We ran GW (G0W0 from r2SCAN) on Sn5S2Se2Te in R3m (+0.8% biaxial strain in the (10-10) plane) (remark: doubtful) and found that its theoretical VBM–CBM gap is 0.18 eV. When InBiO3 in Pcca is calculated with DD-r2SCANH, the theoretical VBM–CBM gap is 3.09 eV. When ordered Sc0.25In0.25Al0.5N in P4/mmm is calculated with HSE, the theoretical VBM–CBM gap is 2.60 eV. We ran HSE on Al2Mo2Ti in P4/mbm (-1.2% (110) biaxial strain) and found that its theoretical VBM–CBM gap is 0.00 eV. We ran HSE on chalcopyrite MgSiAs2 (-3% (100) biaxial strain) and found that its theoretical VBM–CBM gap is 1.63 eV. Experiment gives unstrained MgSiAs2 (I-42d) a band gap of 1.83 eV. When CH4N2S in P21/c (under 2 GPa pressure) is calculated with HSE06+D3, the theoretical VBM–CBM gap is 5.40 eV. When Ag2Nb in P6/mmm (+1.12% [0001]/[1-100] shear strain) is calculated with HSE, the theoretical VBM–CBM gap is 0.00 eV. We ran r²SCAN on GaInBa2O5 in Cm (+1% biaxial (001) strain at constant perpendicular cell length) and found that its theoretical VBM–CBM gap is 2.39 eV. We ran r²SCAN on TiAl2 in Pmmn (+1.5% biaxial strain in the (001) plane, other dimensions held) and found that its theoretical VBM–CBM gap is 0.00 eV. When ScSeCl in Pmmn is calculated with rev-vdW-DF2, the theoretical VBM–CBM gap is 1.25 eV. When SrO2 in Pnma is calculated with TASK, the theoretical VBM–CBM gap is 4.31 eV. When BaFCl in P4/nmm is calculated with PBE0, the theoretical VBM–CBM gap is 7.55 eV.